In experiments on SnO2 (P42/mnm) at ambient pressure, the shear modulus is 98 GPa (polycrystal, ultrasonic), the Young's modulus is 236 GPa (298 K), the C11 is 261.7 GPa (single crystal), the C12 is 177 GPa (single crystal, ultrasonic pulse superposition) and the C13 is 156 GPa (single crystal, ultrasonic pulse superposition). At the DFT-PBEsol level, rutile SnO₂ (at 8 GPa) shows a Hill-averaged shear modulus GH of 66.78 GPa, a VRH-averaged elastic modulus E of 182.7 GPa, an elastic constant C11 of 244.7 GPa, an elastic constant C12 of 230.1 GPa and an elastic constant C13 of 177.7 GPa.
At the PET-OMAD-S (machine-learned potential) level, Au₂PdIn (space group P3m1) shows a Hill-averaged shear modulus GH of 24.71 GPa, a VRH-averaged elastic modulus E of 69.56 GPa, an elastic constant C11 of 131.2 GPa, an elastic constant C12 of 105.1 GPa, an elastic constant C13 of 133.1 GPa and an elastic constant C33 of 217.4 GPa.
As measured, CoSi (P213) has a C11 of 345.3 GPa (single crystal, 300 K), a C12 of 131.3 GPa (single crystal, 300 K) and a C44 of 115.9 GPa (single crystal, 300 K). According to PET-OMAD-S (machine-learned potential), B20 CoSi (space group P213) has a Hill-averaged shear modulus GH of 120.0 GPa, a VRH-averaged elastic modulus E of 305.8 GPa, an elastic constant C11 of 380.2 GPa, an elastic constant C12 of 148.8 GPa, an elastic constant C44 of 122.8 GPa and a νH of 0.275.
According to DFT-PBEsol, pyrite-type MgTe₂ has a Hill-averaged shear modulus GH of 23.43 GPa, a VRH-averaged elastic modulus E of 59.36 GPa, an elastic constant C11 of 74.22 GPa, an elastic constant C12 of 26.61 GPa and an elastic constant C44 of 23.18 GPa.
At the PET-OMat-S (machine-learned potential) level, Ta3TiC2 (space group P3m1) (remark: doubtful: the cell is unstable against strain in DFT) shows a Hill-averaged shear modulus GH of 98.64 GPa, a VRH-averaged elastic modulus E of 255.5 GPa, an elastic constant C11 of 401.9 GPa, an elastic constant C12 of 107.3 GPa, an elastic constant C13 of 109.6 GPa and an elastic constant C33 of 412.0 GPa.
At the PET-OMAD-S (machine-learned potential) level, Ge₅Sn (space group I4̄m2) shows a Hill-averaged shear modulus GH of 31.02 GPa, a VRH-averaged elastic modulus E of 78.92 GPa, an elastic constant C11 of 104.1 GPa, an elastic constant C12 of 26.22 GPa, an elastic constant C13 of 42.78 GPa and an elastic constant C33 of 87.81 GPa.
As measured, CsI (Pm-3m) has a shear modulus of 7.2 GPa, a Young's modulus of 18 GPa (cubic, 293 K, polycrystal average from single-crystal data), a C11 of 24.46 GPa (CsCl type, single crystal, 298 K), a C12 of 6.59 GPa (CsCl type, single crystal, 286 K, adiabatic) and a C44 of 6.3 GPa (CsCl type, single crystal, 298 K). At the DFT (r2SCAN) level, CsCl-type CsI (space group Pm-3m) shows a Hill-averaged shear modulus GH of 7.52 GPa, a VRH-averaged elastic modulus E of 18.74 GPa, an elastic constant C11 of 24.34 GPa, an elastic constant C12 of 6.30 GPa and an elastic constant C44 of 6.65 GPa.
According to DFT-PBEsol, In₃BP₄ (space group P4̄3m) has a Hill-averaged shear modulus GH of 40.99 GPa, a VRH-averaged elastic modulus E of 105.4 GPa, a highest zone-center phonon frequency of the computed cell of 543.0 cm⁻¹, an energy of mixing ΔE_mix (reference states: InP and BP, both in space group F4̄3m) of 201.8 meV per atom, a νH of 0.286 and a Vickers hardness (empirical model) of 6.189 GPa.
At the DFT-PBEsol level, zincblende AlP (space group F4̄3m) (+1% equibiaxial strain in (001)) shows a Hill-averaged shear modulus GH of 45.90 GPa, a VRH-averaged elastic modulus E of 116.4 GPa, a strain energy of 1.564 meV per atom, a mean biaxial stress (tension positive) of 1.222 GPa and a νH of 0.268.
At the PET-OMAD-S (machine-learned potential) level, Föppl-structure LiO shows a Hill-averaged shear modulus GH of 54.30 GPa, a VRH-averaged elastic modulus E of 132.0 GPa, an elastic constant C11 of 171.8 GPa, an elastic constant C12 of 61.00 GPa, an elastic constant C13 of 8.90 GPa and an elastic constant C33 of 195.2 GPa.
At the MACE-MPA-0 (machine-learned potential) level, RuCuNb2 (space group P4/mmm) shows a Hill-averaged shear modulus GH of 48.98 GPa, a VRH-averaged elastic modulus E of 132.2 GPa, an elastic constant C11 of 223.8 GPa, an elastic constant C12 of 115.0 GPa, an elastic constant C13 of 119.0 GPa and an elastic constant C33 of 174.9 GPa.
At the PET-OMAD-S (machine-learned potential) level, Li2PtIn (space group F-43m) shows a Hill-averaged shear modulus GH of 20.99 GPa, a VRH-averaged elastic modulus E of 57.78 GPa, an elastic constant C11 of 87.09 GPa, an elastic constant C12 of 73.48 GPa, an elastic constant C44 of 42.55 GPa and a νH of 0.377.
As measured, ZnTe (F-43m) has a shear modulus of 23.4 GPa and a Young's modulus of 61.1 GPa. At the PET-OMAD-S (machine-learned potential) level, wurtzite ZnTe (space group P6₃mc) shows a Hill-averaged shear modulus GH of 23.25 GPa, a VRH-averaged elastic modulus E of 60.09 GPa, an elastic constant C11 of 81.64 GPa, an elastic constant C12 of 36.80 GPa, an elastic constant C13 of 25.94 GPa and an elastic constant C33 of 93.84 GPa.
Measurements on ZnS (F-43m) find a Young's modulus of 74 GPa (polycrystal, CVD, treated at high temperature and pressure). Measurements on ZnS (cubic, F-43m) at ambient pressure find a C44 of 46.13 GPa (single crystal, 298 K, constant E). Measurements on ZnS (sphalerite, F-43m) at ambient pressure find a shear modulus of 32.3 GPa. Measurements on ZnS (zinc blende, F-43m) at ambient pressure find a C11 of 98.1 GPa and a C12 of 62.7 GPa. At the DFT (LDA) level, zinc-blende ZnS (space group F-43m) (at 10 GPa) shows a Hill-averaged shear modulus GH of 34.09 GPa, a VRH-averaged elastic modulus E of 94.05 GPa, an elastic constant C11 of 155.6 GPa, an elastic constant C12 of 117.0 GPa and an elastic constant C44 of 49.86 GPa.
According to DFT-PBEsol, SiGe (space group P6̄m2) (-3.6% equibiaxial strain in (101̄0)) has a Hill-averaged shear modulus GH of 49.67 GPa, a VRH-averaged elastic modulus E of 128.0 GPa, a strain energy of 34.00 meV per atom, a mean biaxial stress (tension positive) of -7.300 GPa, a νH of 0.289 and a polycrystalline longitudinal sound velocity of 6.343 km s⁻¹.
Measurements on YAg (Pm-3m) find a C11 of 102.4 GPa (300 K, experiment quoted from Morris et al. 2004), a C12 of 54 GPa (300 K, experiment quoted from Morris et al. 2004) and a C44 of 37.2 GPa (300 K, experiment quoted from Morris et al. 2004). At the PET-OMAD-S (machine-learned potential) level, YAg (space group Pm3̄m) shows a Hill-averaged shear modulus GH of 27.64 GPa, a VRH-averaged elastic modulus E of 72.98 GPa, an elastic constant C11 of 92.86 GPa, an elastic constant C12 of 55.16 GPa, an elastic constant C44 of 35.72 GPa and a highest zone-center phonon frequency of the computed cell of 155.8 cm⁻¹.
According to DFT (LDA), ScGaAlN₃ (space group P3m1) (keeping the ScInAlN₃ lattice) has a Hill-averaged shear modulus GH of 101.3 GPa, a VRH-averaged elastic modulus E of 251.7 GPa, an elastic constant C11 of 373.2 GPa, an elastic constant C12 of 84.41 GPa and an elastic constant C13 of 32.44 GPa.
According to DFT-PBEsol, HfS₂ (space group P2₁/c) has a Hill-averaged shear modulus GH of 44.41 GPa, a VRH-averaged elastic modulus E of 111.5 GPa, a νH of 0.255, a polycrystalline longitudinal sound velocity of 4.413 km s⁻¹ and a transverse elastic wave velocity in the polycrystal of 2.532 km s⁻¹.
According to DFT-PBEsol, Cs₄Cl₃F (space group Pm3̄m) has a Hill-averaged shear modulus GH of 7.24 GPa, a VRH-averaged elastic modulus E of 18.86 GPa, a highest zone-center phonon frequency of the computed cell of 124.5 cm⁻¹, a νH of 0.302, a polycrystalline longitudinal sound velocity of 2.683 km s⁻¹ and a transverse elastic wave velocity in the polycrystal of 1.428 km s⁻¹.
According to PET-OMAD-S (machine-learned potential), ZrIr₃ (space group Pm3̄m) (keeping the TiIr₃ lattice) has a Hill-averaged shear modulus GH of 200.0 GPa, a VRH-averaged elastic modulus E of 512.0 GPa, an elastic constant C11 of 568.5 GPa, an elastic constant C12 of 297.0 GPa, an elastic constant C44 of 259.4 GPa and a νH of 0.280.
At the DFT-PBE level, K₄ClF₃ (space group Pm3̄m) shows a Hill-averaged shear modulus GH of 13.31 GPa, a VRH-averaged elastic modulus E of 33.52 GPa, a highest zone-center phonon frequency of the computed cell of 260.4 cm⁻¹, an energy of mixing ΔE_mix (reference states: KCl and KF, both in space group Fm3̄m) of 88.11 meV per atom, a νH of 0.259 and a polycrystalline longitudinal sound velocity of 4.356 km s⁻¹.
According to DFT-PBEsol, ScAlN₂ (space group R3̄m) (+3.38% [0001]/[112̄0] shear strain) has a Hill-averaged shear modulus GH of 160.4 GPa, a VRH-averaged elastic modulus E of 391.0 GPa, a strain energy of 4.999 meV per atom, a shearing stress (τ) of 4.872 GPa and a νH of 0.219.
In experiments on LiNbO3 (R3c), the shear modulus is 68 GPa and the Young's modulus is 170 GPa. According to PET-OMAD-S (machine-learned potential), ilmenite-type LiNbO₃ (space group R3̄) has a Hill-averaged shear modulus GH of 36.84 GPa, a VRH-averaged elastic modulus E of 96.47 GPa, an elastic constant C11 of 208.0 GPa, an elastic constant C12 of 106.2 GPa, an elastic constant C13 of 22.28 GPa and an elastic constant C33 of 112.6 GPa.
At the DFT-PBEsol level, Ta2NbN3 (space group P-6) shows a Hill-averaged shear modulus GH of 188.9 GPa, a VRH-averaged elastic modulus E of 473.1 GPa, an elastic constant C11 of 541.3 GPa, an elastic constant C12 of 220.8 GPa, an elastic constant C13 of 165.0 GPa and an elastic constant C33 of 682.6 GPa.